First-principles data

Calculations on rock-salt ZnO in Fm-3m with LDA yield an atomic volume of 9.2 Å³/atom. When ZnO (P63mc) is measured, the volume is 11.90 Å³/atom (293 K, diffraction).
Calculations on 2H-silicon carbide (+1.5% biaxial strain in the (10-10) plane) with GFN1-xTB (tight binding) yield an atomic volume of 11.6 Å³/atom. When unstrained SiC (P63mc) is measured, the volume is 10.34 Å³/atom (diffraction).